Simulation summary

HSE06 run on M-YTaO4 (remark: without LO-TO splitting) finished: highest zone-center phonon frequency = 831 cm⁻¹ [lab value: highest zone-centre phonon 825 cm⁻¹ (powder, Raman at room temperature)]
r2SCAN+rVV10 run on ruthenium boride (RuB4) (No. 59) finished: calculated band gap = 0.00 eV
r2SCAN+rVV10 run on lithium neodymium sulfide (LiNdS2) (No. 14), (102) facet finished: surface energy = 0.71 J/m²
r2SCAN run on Co2HfGa (Fm-3m), (110) surface finished: surface energy = 2.17 J/m²
r2SCAN run on Sr2Cu(PO4)2 (C2/m) finished: bulk modulus = 74 GPa
PBEsol run on yttrium palladium silicide (YPd2Si2) (No. 139) finished: net magnetic moment = 0.00 μB per atom
r2SCAN+rVV10 run on La3NI3 (I4132) finished: formation energy = -1.53 eV per atom
HSE06 run on La7InTa8O8N16 (No. 8) finished: density = 9.11 g/cm³, energy above competing phases = 86 meV/atom
RPBE run on VOs intermetallic (No. 221), (110) facet finished: adsorption energy of C by RPBE = 1.44 eV
r2SCAN run on chalcopyrite CuGaTe2 (remark: no self-trapped carrier was found) finished: hole self-trapping energy = 0.00 eV
r2SCAN run on tungsten cobalt boride (W2CoB2) (No. 71) finished: mean surface energy of the equilibrium shape = 3.46 J/m², share of the equilibrium shape on its main form of face = 52.5 %, flatness of the equilibrium shape = 1.01, elongation of the equilibrium shape = 1, sphericity of the equilibrium shape = 0.95, formation energy of a 5 nm particle = -0.146 eV per atom
a learned potential, on slabs that it relaxed and DFT didn't run on magnesium oxide (MgO2) (No. 205), face: (1 1 1) finished: mean surface energy of the equilibrium shape, from slabs that a learned potential relaxed and DFT didn't = 1.08 J/m², share of the equilibrium shape on its main form of face, from slabs that a learned potential relaxed and DFT didn't = 100 %, flatness of the equilibrium shape, from slabs that a learned potential relaxed and DFT didn't = 1, elongation of the equilibrium shape, from slabs that a learned potential relaxed and DFT didn't = 1, sphericity of the equilibrium shape, from slabs that a learned potential relaxed and DFT didn't = 0.806, share of the equilibrium shape on {111}, from slabs that a learned potential relaxed and DFT didn't = 0.00 %
r2SCAN run on Mn5Co6Ge (Immm), neutral Co vacancy, Co-rich finished: formation energy = 1.84 eV
r2SCAN run on tungsten osmium boride (W2OsB2) (No. 58) finished: bulk modulus = 365 GPa
r2SCANh run on In26RhN27 (F-43m) finished: density = 6.92 g/cm³, energy above competing phases = 103 meV/atom
r2SCAN run on yttrium cobalt germanide (YCoGe) (No. 62), (101) facet finished: adsorption energy of whole H2O in r2SCAN = -0.89 eV
r2SCAN run on CaLaNi2Si2 (P-3m1), (01-12) surface (remark: on (01−12), nearest to Ni) finished: energy of NH3's fragments side by side in r2SCAN = -1.16 eV
r2SCAN+rVV10 run on rubidium calcium arsenide (RbCaAs) (No. 129), (001) facet finished: surface energy = 0.26 J/m²
HSE06 with spin-orbit coupling where it matters, at 300 K run on thallium mercury telluride (Tl2Hg3Te4) (No. 15) finished: density-of-states mass of the holes in HSE06 = 0.43 mₑ
r2SCAN run on La9In4 intermetallic (No. 87), (130) facet (remark: perhaps lowered by a distortion) finished: surface energy = 0.85 J/m²
r2SCAN run on Cu2GaBS4 (No. 82) finished: formation energy = -0.57 eV per atom
r2SCAN run on Cu2ZnSiTe2S2 (No. 42) finished: net magnetic moment = 0.00 μB per atom
r2SCAN+rVV10 run on rubidium strontium niobium oxide (RbSrNb2O6) (No. 123) finished: bulk modulus = 197 GPa
HSE06 run on BaBi2O4 (C2/m) finished: net magnetic moment = 0.00 μB per atom
r2SCAN run on scandium silicide (Sc5Si4) (No. 62) finished: volume = 19.0 Å³ per atom
r2SCAN run on zinc tin oxide (Zn2SnO4) (No. 62) finished: calculated band gap = 1.62 eV
HSE06 run on Ag2HgGeSe4 (No. 82) finished: calculated least direct gap = 0.81 eV
r2SCANh run on YBi7Ge6O24 (No. 146) finished: calculated least direct gap = 5.03 eV, calculated band gap with spin-orbit coupling = 4.53 eV, density = 6.84 g/cm³, energy above competing phases = 18 meV/atom
r2SCAN run on palladium telluride (Pd4Te) (No. 43), (011) facet finished: surface energy = 1.01 J/m²
r2SCAN run on magnesium molybdenum oxide (Mg3MoO6) (No. 148) finished: density = 4.07 g/cm³, energy above competing phases = 61 meV/atom, cohesive energy = 5.40 eV/atom
band alignment in G0W0 (on r2SCAN's bands) run on tin selenide (SnSe3) (No. 11), (001) facet (remark: from the mean of two faces 0.5 eV apart; the crystal distorts in a learned potential) finished: ionisation energy by G0W0 = 5.12 eV, electron affinity by G0W0 = 4.76 eV, margin for making hydrogen at pH 7 by G0W0 = -0.73 eV, margin for making oxygen at pH 7 by G0W0 = -0.14 eV, limiting margin for splitting neutral water by G0W0 at the most stable face = -0.73 eV
HSE06 run on silver cadmium gallium telluride (AgCdGaTe3) (No. 20) finished: calculated band gap = 1.29 eV